First-principles data

According to r²SCAN, CsSi3O6(OH) (P2_12_12_1) has a splitting of the top two valence bands of 0.00 eV.

According to r²SCAN+rVV10, C6H7AgN2O2S (P21/c) has an energy above the convex hull of 267 meV/atom, a cohesive energy Ec of 4.62 eV/atom and a density of 2.45 g/cm³.

According to r²SCAN, Zr2Au2Ga3 (Cmcm) has a mean Bader basin volume V_Bader of Zr of 15.8 Å³, a mean Bader basin volume V_Bader of Au of 21.0 Å³ and a mean Bader basin volume V_Bader of Ga of 18.0 Å³.

According to r²SCAN, LiTbP4O12 (C2/c) has a splitting of the top two valence bands of 0.00 eV.

At the r²SCAN+rVV10 level, C4H4N4Cl2 (P2_1/c) shows an average volume per atom of 11 Å3/atom. Experiment gives C4H4N4Cl2 (P21/c) a volume of 11.97 Å³/atom (293 K, diffraction).

At the HSE level, Fe2(SeO3)3 (P6_3/m) shows a calculated Eg (direct) of 3.71 eV.

At the r²SCAN level, LuRhGe (Pnma) shows a main component Vzz of the EFG tensor at Lu of -8.10 ×10²¹ V/m², an asymmetry parameter η of the Lu EFG tensor of 0.79, an unsigned quadrupole coupling constant (QCC) of Lu of 684 MHz, a highest nuclear quadrupole resonance frequency of lutetium of 137 MHz, a main component Vzz of the EFG tensor at Rh of 5.26 ×10²¹ V/m² and an asymmetry parameter η of the Rh EFG tensor of 0.56.

At the r²SCAN+U+rVV10 level, NaMn5Cl12 (C2/m) shows a nearest-neighbour Mn–Cl distance of 2.42 angstrom and a nearest-neighbour Na–Cl distance of 2.70 angstrom.

At the r²SCAN level, LaY2Ni4Ga2 (C2/m) shows an average Bader charge of La of 1.34 e, an average Bader charge of Y of 1.55 e, an average Bader charge of Ni of -0.87 e and an average Bader charge of Ga of -0.47 e.

According to r²SCAN, Ba2As6O11 (P1) has a mean Bader basin volume V_Bader of Ba of 24.2 Å³, a mean Bader basin volume V_Bader of As of 17.9 Å³ and a mean Bader basin volume V_Bader of O of 15.0 Å³.

At the r²SCAN level, Hf3Fe (Immm) shows a number of electrons in occupied 5d states per Hf atom of 3.1, an occupied Hf 5d band center relative to the Fermi level of -2.04 eV, a number of electrons in occupied 3d states per Fe atom of 6.9 and an occupied Fe 3d band center relative to the Fermi level of -1.86 eV.

At the r²SCAN+rVV10 level, Cs2AcBiS4 (P2/m) shows a calculated smallest same-k valence-to-conduction gap with SOC of 1.99 eV.

At the r²SCAN level, CaScAuZn (P4mm) shows an elastic stiffness C11 of 96.8 GPa, an elastic stiffness C12 of 49.2 GPa, an elastic stiffness C13 of 42.6 GPa, an elastic stiffness C33 of 109 GPa, an elastic stiffness C44 of 36.8 GPa and an elastic stiffness C66 of 50.5 GPa.

At the r²SCAN+rVV10 shifted to the HSE06 gap level, RbKRhCl6 (P312) shows an ordinary-ray index of refraction at a wavelength of 589 nm of 2.06 and a refractive index for 589 nm light polarised parallel to the c-axis of 4.02.

According to r²SCAN, Sc3Pd4Ge2Si2 (Immm) has an unscreened Drude plasma frequency ħω_p of 3.04 eV, a minimum unscreened plasma energy over polarizations of 2.41 eV, an energy of the lowest-lying plasmon of 16.97 eV, a solar absorptivity of the opaque material of 50 %, a visible light transmittance of a 10 nm film of 24 % and a hyperbolic bandwidth of 0.00 eV.

At the r²SCAN+rVV10 level, Ca2Cu (Pnma) shows an elastic stiffness C11 of 33.9 GPa, an elastic stiffness C12 of 19.7 GPa, an elastic stiffness C13 of 16.5 GPa, an elastic stiffness C22 of 46.5 GPa, an elastic stiffness C23 of 20.0 GPa and an elastic stiffness C33 of 41.9 GPa.